Simulation summary

* CuAlCr4S8 [F-43m]: PBEsol largest atomic spin magnetic moment 2.839 μB [experiment: ordered moment = 2.2 μB (for Cr, 2 K, powder neutron diffraction)]
* ScNbN2O [Cmmm], +1% uniaxial strain along [010]: PET-OMAD-S (machine-learned potential) strain energy E_s 0.668 meV atom⁻¹, applied uniaxial stress (σ > 0 for tension) 1.425 GPa
* rhombohedral lanthanum ferrite, spins alternating (0001) planes: PBE largest atomic spin magnetic moment 3.731 μB, ΔE relative to the FM-initialized calculation -126.0 meV per Fe atom [experiment: LaFeO3 (orthorhombic perovskite, Pnma): ordered moment = 4.4 μB (for Fe, neutron diffraction)]
* InAl2As2Sb [Imm2], -0.8% uniaxial strain along [010]: PBEsol strain energy E_s 0.466 meV atom⁻¹, applied uniaxial stress (σ > 0 for tension) -0.666 GPa